Calculated properties

Experimentally, PdBe (Pm-3m) has a volume of 11.13 Å³/atom (diffraction). Calculations on B2 PdBe (Pm-3m) with r2SCAN meta-GGA yield an average volume per atom of 11 Å³ per atom.
Calculations on K2CuSiO4 (Pca2_1) with r2SCAN meta-GGA yield an average volume per atom of 14 Å³ per atom.
Calculations on SbAsTe2S (P2_1/c) with HSE06+D3 yield an average volume per atom of 28 Å³ per atom.
Calculations on Sc4NiSi8 (Pmm2) with r2SCAN meta-GGA yield an average volume per atom of 16 Å³ per atom.
In the lab, In (I4/mmm) shows a volume of 26.02 Å³/atom (diffraction). With r²SCAN+rVV10, we obtain for In (Pmmm) an average volume per atom of 26 Å³ per atom.
In experiments on MnS (F-43m), the volume is 21.95 Å³/atom (diffraction). Calculations on β-manganous sulfide (F-43m) with HSE06 hybrid DFT yield an average volume per atom of 22 Å³ per atom.
Calculations on Tl5Bi3O (I4/mcm) with r²SCAN+rVV10 yield an average volume per atom of 29 Å³ per atom.
Calculations on GeTa2O6 (P-1) with r2SCAN meta-GGA yield an average volume per atom of 13 Å³ per atom.
Calculations on ytterbium hexaboride (YbB6) (Pm-3m) with r2SCAN meta-GGA yield an average volume per atom of 10 Å³ per atom.
Calculations on Lu5Co6Ni5 (R-3m) with r2SCAN meta-GGA yield an average volume per atom of 14 Å³ per atom.
When NbN (Fm-3m) is measured, the volume is 10.57 Å³/atom (diffraction). With r2SCAN meta-GGA, we obtain for niobium(III) nitride (NbN) (Pm-3m) an average volume per atom of 13 Å³ per atom.
With r²SCAN+rVV10, we obtain for AgMgZnAlTe4 (I-4) an average volume per atom of 30 Å³ per atom.
With r2SCAN meta-GGA, we obtain for HfFeSn (F-43m) an average volume per atom of 20 Å³ per atom.
As measured, SnSe2 (P-3m1) has a volume of 25.73 Å³/atom (diffraction). Calculations on stannic selenide (SnSe2) (P4_2/nmc) with r²SCAN+rVV10 yield an average volume per atom of 29 Å³ per atom.
Calculations on GdSnI8O23Cl (P1) with r²SCAN+rVV10 yield an average volume per atom of 16 Å³ per atom.
With r²SCAN+rVV10, we obtain for Ti2Cd2B3 (Cmcm) an average volume per atom of 12 Å³ per atom.
Calculations on LaBi5S8 (Pm) with r²SCAN+rVV10 yield an average volume per atom of 27 Å³ per atom.
With r²SCAN+rVV10, we obtain for Ag2HgSiS4 (I-4) an average volume per atom of 22 Å³ per atom.
With r²SCAN+rVV10, we obtain for strontium triarsenide (SrAs3) (C2/m) an average volume per atom of 25 Å³ per atom.
Calculations on LiCuSiS3 (P4_2/mnm) with r²SCAN+rVV10 yield an average volume per atom of 20 Å³ per atom.
With HSE06 hybrid DFT, we obtain for BaSr2Mg2Cu2P4 (P-3m1) an average volume per atom of 23 Å³ per atom.
With HSEsol, we obtain for BeIn15As15S (R3m) an average volume per atom of 27 Å³ per atom.
With r²SCAN+rVV10, we obtain for NaMg2GaTe4 (C2/m) an average volume per atom of 33 Å³ per atom.
Calculations on Sc2Fe2Br (P6_3/mmc) with r2SCAN meta-GGA yield an average volume per atom of 19 Å³ per atom.
Calculations on GaSnF7 (P2_1) with r²SCAN+rVV10 yield an average volume per atom of 12 Å³ per atom.
With r²SCAN+rVV10, we obtain for RbK2Rh9In3Sn8 (P-6m2) an average volume per atom of 24 Å³ per atom.
Calculations on PbHf2O6 (P4_2/mnm) with r²SCAN+rVV10 yield an average volume per atom of 13 Å³ per atom.
With r²SCAN+U, we obtain for Nb7V8O28(PO4) (P1) an average volume per atom of 11 Å³ per atom.
With r2SCAN meta-GGA, we obtain for lutetium dioxycarbonate (Lu2O2(CO3)) (Cmcm) an average volume per atom of 11 Å³ per atom.
Calculations on Hf2GaGe (Pmma) with r2SCAN meta-GGA yield an average volume per atom of 18 Å³ per atom.
Experimentally, NaSbO3 (R-3) has a volume of 12.92 Å³/atom (diffraction). Calculations on ilmenite NaSbO3 (R-3) with rev-vdW-DF2 yield an average volume per atom of 13 Å³ per atom.
Calculations on Na2IrO3 (C2/m) with r2SCAN meta-GGA yield an average volume per atom of 11 Å³ per atom.